DFT (PBE) run on ordered Hf0.5Zr0.5GeO4 (No. 6) finished: volume = 11.3 Å³ per atom
PET-OMat-S (machine-learned potential) run on In3BN4 (No. 156) finished: volume = 13.7 Å³ per atom
DFT (PBE) run on H2ZrMoO6 (No. 148) finished: volume = 9.2 Å³ per atom
r2SCAN meta-GGA run on B2NP (No. 115) finished: volume = 8.7 Å³ per atom
EAM (force field) run on Co2NiAl3 (No. 164) finished: volume = 13.1 Å³ per atom
r2SCAN meta-GGA run on calcite-type AlBO3 (R-3c) finished: volume = 7.9 Å³ per atom; vs expt.: volume 7.91 Å³/atom (diffraction)
DFT (PBE) run on SrMg2Bi2 (No. 164) finished: volume = 32.7 Å³ per atom
PET-MAD-S 1.6 (machine-learned potential) run on hafnium(III) nitride (No. 194) finished: volume = 11.5 Å³ per atom; vs expt.: HfN (Fm-3m): volume 11.53 Å³/atom (diffraction)
CHGNet 0.3.0 (machine-learned potential) run on WO3 (P4/nmm) finished: volume = 14.5 Å³ per atom; vs expt.: volume 13.83 Å³/atom (diffraction)
MACE-MPA-0 (machine-learned potential) run on BaPbZr2O6 (No. 25), ε_[001] = +1.5%, uniaxial finished: volume = 15.4 Å³ per atom
PW91 run on ordered Rb0.5K0.5Cl (No. 123), ε_[100] = +1.5%, uniaxial finished: volume = 35.5 Å³ per atom
SevenNet-l3i5 (machine-learned potential) run on ordered W0.75Mo0.25B2 (No. 156) finished: volume = 9.3 Å³ per atom